First-principles data

formula, symmetry, case, theory, result, expt.
α-gallium oxyhydroxide, Pnma, -, DFT (r2SCAN), formation energy from the elements -1.7 eV/atom, "formation enthalpy = -705.1 kJ/mol (powder, from solubility measurements and heat-capacity entropy)"
MnNi4, I4/m, -, DFT (r2SCAN), G-modulus 90 GPa; modulus of elasticity 234 GPa, "MnNi4 (alloy, Fm-3m): Young's modulus = 191 GPa (nanoindentation)"
magnesium cyanamide, R-3m, -, HSEsol, calculated E_g (direct) 5.75 eV; density 2.50 g/cc; E_compound − E_competing phases -284 meV/atom, -
LuNi5Sn, Pnma, -, r²SCAN+rVV10, particle elongation (Gibbs–Wulff construction) 1.02; flatness of the Wulff construction 1.05; surface area fraction of the dominant form on the equilibrium crystal shape 19.7 %; average surface energy of the equilibrium crystal shape 2.10 J m⁻²; energy of formation for a particle 5 nanometres in size -0.127 eV/atom; sphericity (Wulff construction) 0.97, -
RbNaZnP2O7, P2_1/c, -, DFT (r2SCAN), G-modulus 23 GPa; modulus of elasticity 58 GPa, -
K2AgP, Cmcm, -, r²SCAN+rVV10, bulk modulus K 27 GPa, -
La3Rh4Ge4, Immm, (107) surface, DFT (r2SCAN), γ_surf 1.1 J m⁻², -
BiGaO4, Cmmm, -, DFT (r2SCAN), net spin moment 0.0 μB per atom, -